Simulation summary

* BaNb₂O₆ [C2/m]: PBEsol static k value 17.2; vs measured: BaNb2O6 (orthorhombic): static permittivity = 30 (ceramic, at microwave frequencies)
* B2 CoGa [Pm-3m], +2% uniaxial strain along [001]: LAK (remark: doubtful: the average over energy may be far from the value at the Fermi level itself, and can even change the other way) DOS near EF (about ±0.2 eV) 0.576 states/eV per atom, ⟨vF⟩ 2.504 10⁵ m/s
* KO8 [I4mm]: AM05 average volume per atom 16.4 A^3/atom
* Cd₂Ir₃MgRu₃Ti₃ [Imm2]: PBEsol average volume per atom 14.8 A^3/atom
* HgNa₂Se₄Si [I4̄2m]: vdW-DF3-opt2 average volume per atom 28.3 A^3/atom
* Al₂BiLaO₆ [R3]: PBEsol effective mass of electrons 0.35 mₑ
* CCdN₂ [R3̄m], +0.8% biaxial strain in the (11-20) plane: PBEsol strain energy per atom 0.956 meV atom⁻¹, mean in-plane stress (negative in compression) 1.521 GPa
* Fe2CoPt2Ni [P4mm]: PBEsol+SOC DOS near EF (about ±0.2 eV) 1.073 states/eV per atom, maximum spin magnetic moment on a single atom 2.852 μB, largest orbital moment magnitude on any atom 0.087 μB
* O₂S₃Sb₂Sr₂ [C2/m]: r²SCAN+rVV10 calculated band gap Eg 1.29 eV; vs measured: O2S3Sb2Sr2 (P21/c): band gap = 2.44 eV (powder, diffuse reflectance)
* Ag₂CdSe₄Si [I4̄2m], +0.5% uniaxial strain along [001]: B3LYP+SOC lowest zone-center optical phonon frequency (negative if imaginary) 37.39 cm^-1
* Mo₃PtRh₂ [P6̄m2]: MACE-MPA-0 (machine-learned potential) lowest zone-center optical phonon frequency (negative if imaginary) 64.27 cm^-1
* CoHf₂ [I4/mcm]: MACE-MPA-0 (machine-learned potential) (remark: without LO-TO splitting) highest Γ-point phonon frequency 197 cm^-1
* ScAlN2 [P-4m2], -2% biaxial strain in the (001) plane: r2SCAN strain energy per atom 6.694 meV atom⁻¹, mean in-plane stress (negative in compression) -4.345 GPa
* In₂NTi₆ [P3̄m1]: HSE06 average volume per atom 16.1 A^3/atom
* BaCu₂HfTe₄ [I222]: DD-r²SCANH calculated minimum direct band gap 2.135 eV
* Li₂NaRbTe₂ [P4mm]: optB88-vdW (remark: doubtful) hole effective mass (harmonic mean over directions) 0.775 mₑ
* CuGe₂LaZn [I4̄m2]: r2SCAN DOS near EF (about ±0.2 eV) 0.363 states/eV per atom, unscreened plasma energy averaged over polarisation directions 3.748 eV, bare in-plane plasma frequency ωp,ab 3.682 eV, ħω_p,c 3.878 eV, ρ0λ averaged over transport directions 21.40 10⁻¹⁶ Ω m², resistivity–mean free path product in the basal plane 23.01 10⁻¹⁶ Ω m²
* AgAuIn₂Ni [P3m1]: MACE-MPA-0 (machine-learned potential) average volume per atom 19.8 A^3/atom
* AgNiTi₂ [P4/mmm], on the lattice of Sc2NiAg: HSE06 DOS near EF (about ±0.2 eV) 0.525 states/eV per atom, spin polarisation in the vicinity of the Fermi level 16.01 %, maximum spin magnetic moment on a single atom 1.046 μB
* I₄InK₂Na [P2/m], +1.5% uniaxial strain along [010]: PBEsol lowest zone-center optical phonon frequency (negative if imaginary) 24.93 cm^-1, ⟨ε∞⟩ 3.828, isotropically averaged refractive index n(λ → ∞) 1.956
* 2H β-CCuNS: PBEsol static k value 5.7
* As₄CaMg₅ [P3̄m1]: r2SCAN (remark: without LO-TO splitting) highest Γ-point phonon frequency 290 cm^-1
* AlAuHg₂S₄ [I4̄2m], on the lattice of AgHg2AlS4: HSE06 lowest zone-center optical phonon frequency (negative if imaginary) -28.61 cm^-1
* AsGa₃InPSb₂ [Pmm2], -1% uniaxial strain along [001]: MS1 calculated band gap Eg 0.00 eV
* MoS₄V [P6̄m2]: SCAN calculated band gap Eg 0.00 eV
* Ge₃S₂Se₃Sn₂ [R3m], at 0.5 GPa: r²SCAN+rVV10 (remark: doubtful: the k-points may have missed a band edge, or a crossing of bands) calculated band gap Eg 0.18 eV
* AlCl₈Cu₂Sc [C2]: PBEsol (remark: doubtful: it relaxed to a cell whose proportions differ from the given one's by over 8%) average volume per atom 25.3 A^3/atom
* MgNi2Al [P4/mmm], +2.25% uniaxial strain along [110], other dimensions held: HSE12s lowest zone-center optical phonon frequency (negative if imaginary) 151.3 cm^-1
* TlHBr [Immm]: GAM effective mass of electrons 0.48 mₑ
* O₈RbS₂Sc [P3̄m1]: SevenNet-0 (machine-learned potential) (remark: without LO-TO splitting) highest Γ-point phonon frequency 1212 cm^-1
* Pb3Ge2Si [P3m1]: r²SCAN+rVV10 DOS near EF (about ±0.2 eV) 0.107 states/eV per atom
* AuBa₄ [Pm3̄m]: HSE06 νH 0.260, vL (polycrystal) 2.389 km s⁻¹, polycrystalline shear wave velocity 1.361 km s⁻¹, Debye temperature (elastic) 116.5 K